Calculated properties

According to PET-OMat-S (machine-learned potential), HfZrO4 (Pc) has a volume of 11.9 Å³/atom.
At the PBE+D3(BJ) level, MgZnTe2 (P3m1) shows a volume of 30.4 Å³/atom.
According to PET-OMat-S (machine-learned potential), W2Al (#136) (+0.5% isotropic strain within the (110) plane) has a volume of 15.6 Å³/atom.
According to DFT-LDA, HfTe2 (hafnium(IV) telluride) (#164) (uniaxial strain ε = +2.4% along [0001]) has a volume of 28.1 Å³/atom.
According to r²SCAN+D3(BJ), Ga2PAs (P3m1) (P3m1 order with 17% unlike pairs) has a volume of 21.4 Å³/atom.
In the lab, unstrained ZrN (Fm-3m) shows a volume of 11.99 Å³/atom (diffraction). At the GGA-PBEsol level, cubic zirconium mononitride (uniaxial strain ε = +1.5% along [001]) shows a volume of 11.9 Å³/atom.
As measured, CdTe (F-43m) has a volume of 34.01 Å³/atom (diffraction). According to RPBE+U+SOC, zinc-blende CdTe (F-43m) has a volume of 38.0 Å³/atom.
At the CHGNet 0.3.0 (machine-learned potential) level, HfVO4 (Cmmm) (-3% biaxial strain in the (001) plane) shows a volume of 11.1 Å³/atom.
According to rev-vdW-DF2, MoNbN2 (#123) has a volume of 10.5 Å³/atom.
According to GGA-PBEsol, TiNbO4 (#119) (uniaxial strain ε = +4.5% along [001]) has a volume of 12.4 Å³/atom.
At the GGA-PBE level, ScNbSn4 (F222) (+3% biaxial strain in the (010) plane) shows a volume of 23.4 Å³/atom.
Measurements on SnO2 (P42/mnm) find a volume of 11.92 Å³/atom (diffraction). According to GGA-PBEsol, tetragonal rutile stannic oxide (initial structure: rutile) has a volume of 12.2 Å³/atom.
In experiments on PbSiO3 (P2/c), the volume is 14.79 Å³/atom (diffraction). At the GGA-PBE level, PbSiO3 (Pm-3m) shows a volume of 10.5 Å³/atom.
When C (Fd-3m) is measured, the volume is 5.67 Å³/atom (323 K, diffraction). According to GGA-PBE, C (carbon) (#227) has a volume of 5.8 Å³/atom.
According to MACE-MPA-0 (machine-learned potential), Sn2GeSiO6 (#146) has a volume of 15.1 Å³/atom.
At the PET-OMat-S+D3(BJ) (machine-learned potential) level, AlB3N4 (#187) shows a volume of 11.2 Å³/atom.
According to GGA-PBEsol, Ag2PdSn (#6) (uniaxial strain ε = -3% along [001]) has a volume of 17.1 Å³/atom.
At the PET-OMAD-S (machine-learned potential) level, YNi4B (#191) (+3.6% isotropic strain within the (10-10) plane) shows a volume of 12.5 Å³/atom.
As measured, Au (P63/mmc) has a volume of 17.77 Å³/atom (diffraction). At the CHGNet 0.3.0 (machine-learned potential) level, hcp gold (#194) shows a volume of 18.1 Å³/atom.
At the PET-MAD-S 1.6 (machine-learned potential) level, TaW (P2/m) (+1% uniaxial strain along [100]) shows a volume of 17.0 Å³/atom.
At the GGA-PBEsol level, Hf3Nb4C3N4 (#8) (uniaxial strain ε = -0.5% along [010]) shows a volume of 11.1 Å³/atom.
According to GGA-PBEsol, GdLaAg4Sn4 (#99) (-1% isotropic strain within the (110) plane) has a volume of 23.2 Å³/atom.
At the MACE-MPA-0+D3(BJ) (machine-learned potential) level, GaAlP2 (#156) shows a volume of 20.3 Å³/atom.
According to rev-vdW-DF2, MoReSe4 (#187) has a volume of 20.3 Å³/atom.